[DFT (r2SCAN)] Ta3NbO10 in Cm, +1.6% biaxial strain in the (001) plane, other dimensions held: ΔE vs. the undeformed cell = 12.38 meV per atom, average in-plane stress (tensile positive) = 8.976 GPa
[OFR2] hexagonal NbC in P-6m2, #187: cell volume per atom = 11.5 Å³ per atom; vs expt.: NbC (Fm-3m): volume = 11.16 Å³/atom (diffraction)
[hybrid DFT (HSE06)] orthorhombic HfFeH in Pmma, #51: near-Fermi-level density of states (DOS, window half-width ≈ 0.2 eV) = 0.178 states/eV per atom, spin polarization near the Fermi level = 67.07 %, largest local magnetic moment (spin contribution) = 1.646 μ_B
[DFT-PBEsol] tetragonal In7N2P5 in I-4m2, #119: formation energy per atom = -0.05 eV/atom
[PET-OMat-S (machine-learned potential)] EuPd5 in F-43m: longitudinal wave speed c_L in a polycrystal = 3.877 km s⁻¹, transverse acoustic velocity v_T in polycrystalline form = 1.841 km s⁻¹, θ_D^el = 234.6 K
[PET-OMAD-S (machine-learned potential)] rhombohedral ordered Ga0.2Al0.8P0.8As0.2 in R3m, #160: formation energy per atom = -0.50 eV/atom
[DFT-PBEsol] trigonal GaAl2As3 in P3m1, #156, (0001) plane strained biaxially by +1.2%: directional harmonic mean hole mass ⟨1/m_h*⟩⁻¹ = 0.174 mₑ, ΔE vs. the undeformed cell = 3.124 meV per atom, average in-plane stress (tensile positive) = 1.827 GPa
[hybrid DFT (HSE06)] orthorhombic Cu2HgTiS2Se2 in Fmm2, #42: theoretical energy gap = 1.08 eV
[DFT (r2SCAN)] monoclinic InZnBi in Cm, #8 (remark: doubtful: it relaxed to a cell whose proportions differ from the given one's by over 8%): cell volume per atom = 25.8 Å³ per atom
[DFT (r2SCAN)] tetragonal Ti2Pt2InSb in I-42d, #122, (001) plane strained biaxially by +1.2%: theoretical energy gap = 0.92 eV
[hybrid DFT (HSE06)] PbHgSe2 in I-42d: conduction-band effective mass = 0.50 mₑ
[rVV10] C14H18Ag2Cl4N2 in C2/m, -1.5% biaxial strain in the (001) plane: cell volume per atom = 10.9 Å³ per atom
[DFT (r2SCAN)] HfMn2Cu3 in P4/mmm, on the lattice of HfMn2Zn3: net spin moment = 0.09 μ_B/atom
[SevenNet-0 (machine-learned potential)] monoclinic Cu2HgSiSTe3 in Cm, #8: lowest Γ-point phonon frequency excluding acoustic modes (imaginary reported as negative) = 26.86 1/cm
[r²SCAN+SOC] La5CSe4 in I4: cell volume per atom = 27.2 Å³ per atom
[DFT (r2SCAN)] monoclinic Cd2Hf3O8 in C2/m, #12: formation energy per atom = -3.02 eV/atom